## Heusler Ni2TiGa [Fm-3m]
revPBE results
volume: 13.0 Å³ per atom
measured: volume 12.71 Å³/atom (diffraction)

## strontium pyroniobate (Sr2Nb2O7) [Cmc21]
hybrid DFT (HSE06) results
volume: 13.9 Å³ per atom
measured: volume 13.58 Å³/atom (diffraction)

## cobalt triantimonide (CoSb3) [Im-3]
optB88-vdW results
volume: 23.8 Å³ per atom
measured: volume 23.69 Å³/atom (diffraction)

## Ge3Nb5 [I4/mcm]
PET-OMATPES (a learned potential that was trained on r2SCAN), at its own relaxed structure and not DFT's results
volume: 16.8 Å³ per atom

## delafossite copper indium oxide [R-3m]
DFT (PBE) results
volume: 14.2 Å³ per atom
measured: volume 13.60 Å³/atom (diffraction)

## euclase (AlBeHO5Si)
MS2 results
volume: 8.7 Å³ per atom
measured: volume 8.67 Å³/atom (diffraction)

## alpha-iron tetraphosphide [P21/c]
hybrid DFT (HSE06) results
volume: 14.3 Å³ per atom
measured: FeP4 (C2221): volume 14.13 Å³/atom (diffraction)

## scheelite-type barium tungsten oxide
DFT (PBE) results
volume: 17.4 Å³ per atom